PET-MAD-S 1.6 (machine-learned potential) predicts that orthorhombic CdSnAsSb (#24) has a volume of 31.5 Å³/atom.
MACE-MPA-0 (machine-learned potential) gives tetragonal TiVNi2Ge4 (#139) a volume of 13.7 Å³/atom.
rVV10 predicts that orthorhombic GaAlSe3 (#36) has a volume of 23.8 Å³/atom.
In experiments on NiSi (Pnma), the volume is 12.10 Å³/atom (diffraction). MACE-MPA-0 (machine-learned potential) predicts that NiSi (Pmmn) (remark: doubtful: it relaxed to a cell whose proportions differ from the given one's by over 8%) has a volume of 11.5 Å³/atom.
r2SCAN+rVV10 predicts that hexagonal ordered CaCuAs0.5Sb0.5 (#187) has a volume of 21.3 Å³/atom.
r2SCAN+rVV10 predicts that tetragonal YScInN3 (#129) has a volume of 12.9 Å³/atom.
hybrid DFT (HSE06) predicts that orthorhombic ordered Cd0.5Mg0.125Hg0.125Zn0.25Te (#44) has a volume of 33.5 Å³/atom.
When La2Sb (I4/mmm) is measured, the volume is 32.32 Å³/atom (diffraction). PET-MAD-S 1.6 (machine-learned potential) gives tetragonal La2Sb (#139) a volume of 32.8 Å³/atom.
MACE-MPA-0 (machine-learned potential) predicts that ZnHfN2 (I-42d) has a volume of 13.7 Å³/atom.
PET-OMat-S (machine-learned potential) gives tetragonal Pb4SnSeTe4 (#107) a volume of 34.1 Å³/atom.
DFT (PBEsol) predicts that triclinic ordered Al0.1In0.3Ga0.6P (#1) has a volume of 21.6 Å³/atom.
SevenNet-0 (machine-learned potential) predicts that BaPd2Ga (R-3m) has a volume of 24.2 Å³/atom.
PET-MAD-S 1.6+D3(BJ) (machine-learned potential) gives monoclinic In6GaAs3Sb4 (#8) a volume of 30.6 Å³/atom.
PET-OMAD-S (machine-learned potential) gives orthorhombic CuTaNbSb3 (#24) a volume of 19.3 Å³/atom.
rev-vdW-DF2 gives monoclinic NbTe2Se (#6) a volume of 25.6 Å³/atom.
r2SCAN+rVV10 predicts that monoclinic ThPbI2Br4 (#9) has a volume of 38.8 Å³/atom.
In experiments on TaCo3 (Pm-3m), the volume is 12.36 Å³/atom (diffraction). DFT (PBEsol) gives hexagonal TaCo3 (#194) a volume of 11.5 Å³/atom.
DFT (PBEsol) gives orthorhombic Ca6HfSe5S3 (#42) a volume of 25.3 Å³/atom.
DFT (PBEsol) predicts that GeC2Sn3Si2 (P1) has a volume of 19.2 Å³/atom.
DFT (r2SCAN) gives rhombohedral Cu3AgGa4O8 (#166) a volume of 11.2 Å³/atom.
BEEF-vdW predicts that monoclinic BaSrCaLaTe4 (#10) has a volume of 37.5 Å³/atom.
PET-OMAD-S (machine-learned potential) gives monoclinic ZnHg2SeTe2 (#5) (remark: doubtful: it relaxed to a cell whose proportions differ from the given one's by over 8%) a volume of 27.1 Å³/atom.
DFT (r2SCAN) predicts that SrAu2Ag2 (I4/mmm) has a volume of 22.7 Å³/atom.
PET-OMat-S+D3(BJ) (machine-learned potential) gives monoclinic ordered Al0.5In0.5Br3 (#5) a volume of 29.4 Å³/atom.